First-principles data

[DFT-PBE] CsCuMgTe2 (space group I-4m2): volume = 32.4 Å³ per atom
[DFT-r2SCAN] NpAsS (space group P2_1/m, monoclinic) (remark: the magnetic order is undecided): magnetic moment = 1.32 μB per atom
[r2SCAN+D3] Mg(OH)2·H2O (space group P1): density = 2.13 g/cm³
[DFT-r2SCAN] Gd2MgAu2 (space group P4/mbm, tetragonal): volume = 24.3 Å³ per atom
[r2SCAN+rVV10] Rb2CuFeCl6 (space group R-3m, rhombohedral): density = 3.50 g/cm³, energy above competing phases = -17 meV/atom, cohesive energy = 3.44 eV/atom
[DFT-r2SCAN] Mg2ReH6 (space group Fm-3m, cubic): volume = 8.6 Å³ per atom
[DFT-HSE06] K3CuC4 (space group R-3m): computed band gap = 3.98 eV
[r2SCAN+U] Mn3Al2Ge3O12 garnet: largest atomic moment = 4.38 μB, magnetisation = 0.00 T, lead of parallel spins over the best other order = -3 meV per magnetic atom
[DFT-PBE] Hf3Zr2BSb3 (space group P6_3/mcm, hexagonal), compare: elements: volume in PBE = 19.87 Å³ per atom, formation energy in PBE = -0.683 eV per atom
[r2SCAN+U] CoF3 (space group C2/m): computed band gap = 2.03 eV
[r2SCAN+rVV10] KCrCl3 (space group P2/m, monoclinic): volume = 30.1 Å³ per atom
[DFT-PBE] K2FeCl6 (space group Fm-3m, cubic): largest atomic moment = 3.27 μB, magnetisation = 0.19 T
[DFT-r2SCAN] Tl4Hg3O4 (space group P2/m, monoclinic): formation energy = -0.56 eV per atom
[DFT-PBE] Li5B6C6 (space group P-31m): shear modulus = 89 GPa, Young's modulus = 219 GPa
[DFT-r2SCAN] Ca4AgZn4 (space group I4/mmm, tetragonal): density = 3.93 g/cm³, cohesive energy = 2.14 eV/atom, states at Fermi level = 0.511 per eV per atom
[r2SCAN+U] FeTiReO7 (space group R3): formation energy = -2.09 eV per atom
[DFT-HSE06] Na2BaSn (space group P63mc): formation energy = -0.39 eV per atom
[r2SCAN+rVV10] RbFe2Se2S (space group Cmcm): magnetic moment = 0.00 μB per atom
[r2SCAN+rVV10] Ga3IrSe3 (space group Pmn21): bulk modulus = 89 GPa
[r2SCAN+U] Li4Cr3F12 (space group P-1): formation energy = -3.07 eV per atom
[r2SCANh] SrAlGeH (space group P3m1): magnetic moment = 0.00 μB per atom
[DFT-PBE] CsReC2 (space group Fd-3m, cubic): magnetic moment = 0.00 μB per atom
[DFT-HSE06] CrSe (space group P4_2/mmc, tetragonal): computed band gap = 1.66 eV
[r2SCAN+U] SnMoF5 (space group C2/c, monoclinic): density = 4.83 g/cm³, energy above competing phases = 23 meV/atom
[r2SCAN+rVV10] NaNi3BiS2 (space group R-3m): volume = 17.5 Å³ per atom
[DFT-HSE06] BaZr2O5 (space group Cmmm, orthorhombic): computed least direct gap = 4.57 eV, density = 5.81 g/cm³, energy above competing phases = 95 meV/atom
[DFT-r2SCAN] Lu2CTe (space group R-3m, rhombohedral): formation energy = -1.05 eV per atom
[DFT-r2SCAN] HfMo4Sb4 (space group I4/m, tetragonal): density = 9.55 g/cm³, energy above competing phases = 38 meV/atom, cohesive energy = 4.46 eV/atom, states at Fermi level = 0.16 per eV per atom
[DFT-PBEsol] LaYNi4 (space group F-43m, cubic): formation energy = -0.37 eV per atom
[DFT-r2SCAN] VF3 (space group Fd-3m, cubic): volume = 17.3 Å³ per atom; vs measured: VF3 (R-3c): volume = 12.95 Å³/atom (diffraction)
[DFT-PBEsol] Cd2Mn3O8 (space group R-3m, rhombohedral): formation energy = -1.56 eV per atom
[DFT-PBEsol] Li2AgAuS2 (space group C2/c): magnetic moment = 0.00 μB per atom